WC run on Ba2ZrSnO6 in P4/mmm, +0.5% uniaxial strain along [100] finished: calculated electronic band gap = 1.85 eV [measured: unstrained BaZr0.5Sn0.5O3 (alloy, Pm-3m): band gap = 4.2 eV (UV-vis diffuse reflectance at room temperature)]
mBJ run on α-quartz GeO2 in P3121 finished: calculated electronic band gap = 5.84 eV [measured: band gap = 6.6 eV (hexagonal, quartz type)]
rSCAN run on beta-Sn3N4 in P63/m finished: calculated electronic band gap = 0.55 eV [measured: Sn3N4 (γ, spinel, Fd-3m): band gap = 1.6 eV (direct, approximate)]
LDA run on FeCoB in Ima2, +1.5% biaxial strain in the (001) plane, other dimensions held finished: calculated electronic band gap = 0.00 eV
PBEsol run on AuCu2 in I4/mmm, +1% uniaxial strain along [110], other dimensions held finished: calculated electronic band gap = 0.00 eV
PBE0@PBE run on cotunnite-type BaI2, +4.5% biaxial strain in the (001) plane, other dimensions held finished: calculated electronic band gap = 5.31 eV
PBE run on MoTiC2 in R-3m finished: calculated electronic band gap = 0.00 eV
LDA run on ordered Mg0.2Zn0.8O in R-3m, -0.5% biaxial strain in the (0001) plane finished: calculated electronic band gap = 1.31 eV [measured: Mg0.2Zn0.8O (wurtzite, P63mc): band gap = 3.58 eV (film, 300 K, UV-Vis transmittance and reflectance)]